First-principles data

We ran r²SCAN on Nb2WCo4Ni in #47 and found that its a-axis length is 3.660 Å, its b lattice parameter is 3.660 Å, its lattice parameter c is 7.520 Å, its mass per unit volume is 10.95 g/cm³ and its avg. NN distance rNN is 2.556 Å. When SrMoS3 in #221 (under an applied pressure of 1.5 GPa) is calculated with r²SCAN+SOC, the near-Fermi-level density of states (DOS, window half-width ≈ 0.2 eV) is 0.493 states/eV per atom. When Li2Cd2PSb in #160 is calculated with HSE06, the calculated Eg is 0.45 eV. When RuO4 in C2/c (+2% biaxial strain in the (001) plane) is calculated with r²SCAN+D3(BJ) (remark: doubtful), the lattice parameter c is 8.220 Å, the avg. NN distance rNN is 1.689 Å, the shortest bond length from O to its first coordination sphere is 1.688 Å, the maximum first-shell O–neighbour separation r_max is 1.689 Å and the strain perpendicular to the (001) plane is -0.960 %. We ran AM05 on an atomically thin sheet of molybdenum ditelluride (biaxial strain ε∥ = +1.6%) and found that its near-Fermi-level density of states (DOS, window half-width ≈ 0.2 eV) is 0.210 states/eV per atom, its E(ε) − E(0) is 6.782 meV atom⁻¹ and its mean in-plane 2D stress (positive = tensile) is 1.823 N/m. We ran HSE12s+SOC on HfZrW4 in #216 (in the HfZrCo4 lattice) and found that its calculated Eg is 0.00 eV. When HfTi2S4Se2 in #164 is calculated with r²SCAN+D3(BJ), the strong-absorption onset (α = 10 μm⁻¹) is 1.260 eV, the optical reflectance for 589 nm light is 32.31 %, the RI at 589 nm is 2.668, the Im(ñ) at 589 nm is 1.520, the RI at 193 nm is 1.796 and the Im(ñ) at 193 nm is 1.693. When Hf3Si2GeN8 in #8 (under an applied pressure of 10 GPa) is calculated with r²SCAN, the mean atomic volume is 10.5 A^3/atom. When Ba2CdSe2F2 in P-4m2 (+1.2% shear strain between [100] and [001]) is calculated with WC, the E(ε) − E(0) is 0.339 meV atom⁻¹ and the shear component of the stress tensor is 0.377 GPa. When Rb2HgSnSe4 in I-42m is calculated with SevenNet-l3i5 (machine-learned potential), the C44 is 2.62 GPa, the VRH Poisson's ratio is 0.337, the polycrystalline P-wave velocity is 2.119 km/s, the S-wave velocity of the polycrystalline material is 1.051 km/s and the ΘD (elastic) is 109.9 K. We ran r²SCAN on MgSn2S2Se in #107 (remark: doubtful) and found that its average electron effective mass is 0.15 mₑ. When AgAlPbSe4 in #82 is calculated with HSE06, the calculated Eg (direct) is 1.337 eV and the direction-averaged hole mass mh (harmonic mean) is 0.331 mₑ. We ran PET-OMAD-S (machine-learned potential) on Mg2CdHgSe4 in #121 and found that its Hill shear modulus is 13.14 GPa, its VRH-averaged elastic modulus E is 36.11 GPa, its C11 is 59.32 GPa, its C12 is 43.55 GPa, its C13 is 42.90 GPa and its C33 is 54.80 GPa. When Y6Ir4AgAu in #139 (in the Y6Cu4AgAu lattice) is calculated with r²SCAN, the C33 is 133.3 GPa, the C44 is 39.70 GPa, the VRH Poisson's ratio is 0.340, the polycrystalline P-wave velocity is 3.770 km/s, the S-wave velocity of the polycrystalline material is 1.857 km/s and the ΘD (elastic) is 222.7 K. We ran r²SCAN+D3(BJ) on C10H10Au2Cl2N2S2 in #2 and found that its mean atomic volume is 13.2 A^3/atom. We ran MACE-MPA-0 (machine-learned potential) on ScFe5 in #191 (applied [1-100]–[11-20] shear of +4.5%) and found that its E(ε) − E(0) is 6.552 meV atom⁻¹ and its shear component of the stress tensor is 3.434 GPa. We ran SevenNet-0 (machine-learned potential) on Al3SbAs2 in #164 (P3m1 ordering, 17% unlike pairs) and found that its E_rel (reference: P-3m1 ordering, 33% unlike pairs) is 3.236 meV atom⁻¹. We ran r²SCAN on Mg2Zr2Mn in I4/mmm (-3% uniaxial strain along [110], other dimensions held) and found that its near-Fermi-level density of states (DOS, window half-width ≈ 0.2 eV) is 0.667 states/eV per atom. We ran PBE0 on ScGa2AlN4 in Pm (at 6 GPa) and found that its calculated Eg is 4.96 eV. When L12 HfPt3 in #221 is calculated with MACE-MPA-0 (machine-learned potential), the Hill shear modulus is 108.3 GPa, the VRH-averaged elastic modulus E is 284.3 GPa, the C11 is 372.8 GPa, the C12 is 193.2 GPa, the C44 is 122.8 GPa and the VRH Poisson's ratio is 0.313. We ran rev-vdW-DF2 on CoPSe4 in #12 and found that its formation energy from the elements is -0.22 eV/atom. We ran GGA-PBEsol on In2CuMnS4 in Pmm2 and found that its net magnetic moment μ is 0.53 μB per atom. When AlGa3Sn4S4 in #6 (under an applied pressure of 1.5 GPa) is calculated with rVV10 (remark: doubtful: the cells may differ in a second way, such as a distortion that only some of them made, so their differences needn't come from the stated change), the mass per unit volume is 4.742 g/cm³, the avg. NN distance rNN is 2.462 Å, the shortest bond length from Sn to its first coordination sphere is 2.733 Å, the maximum first-shell Sn–neighbour separation r_max is 2.765 Å and the volumetric change is -4.784 %. When DyRu2BP in #63 is calculated with HSE06, the mean atomic volume is 14.7 A^3/atom. When Sn6SiGe3 in Imm2 (at 1 GPa) is calculated with r²SCAN, the mean atomic volume is 29.2 A^3/atom. We ran GGA-PBEsol on HfZrMo4O16 in #5 ((001)-plane biaxial strain: +1%, cell clamped out of plane) and found that its strong-absorption onset (α = 10 μm⁻¹) is 3.320 eV, its optical reflectance for 589 nm light is 19.60 %, its RI at 589 nm is 2.589, its Im(ñ) at 589 nm is 0.000, its RI at 193 nm is 2.127 and its Im(ñ) at 193 nm is 1.263. When HfW4Si3C8 in P3m1 is calculated with vdW-DF3-opt1 (remark: doubtful: it includes the strain energy of another functional's geometry), the formation energy from the elements is 0.27 eV/atom. We ran PBEsol+SOC on MgVO3 in R-3 (spins ferromagnetic) and found that its net magnetic moment μ is 0.20 μB per atom. When Cd2ZnSe2Te in #119 is calculated with AM05, the ΘD (elastic) is 178.3 K. We ran PET-MAD-S 1.6 (machine-learned potential) on PtCu3 in #129 and found that its formation energy from the elements is -0.03 eV/atom. In the lab, PtCu3 (Pm-3m) shows a formation enthalpy of -43.2 kJ/mol, or -0.112 eV per atom. We ran GGA-PBEsol on β′-CuZn ((111) in-plane biaxial strain of -1.5%) and found that its near-Fermi-level density of states (DOS, window half-width ≈ 0.2 eV) is 0.240 states/eV per atom, its mean carrier speed at the Fermi energy is 13.04 10⁵ m/s, its E(ε) − E(0) is 5.108 meV atom⁻¹ and its half-trace of the in-plane stress tensor (compression negative) is -4.675 GPa. When NiWSe4 in #13 ([100] axis strained uniaxially by +0.75%) is calculated with HSE06, the near-Fermi-level density of states (DOS, window half-width ≈ 0.4 eV) is 0.458 states/eV per atom.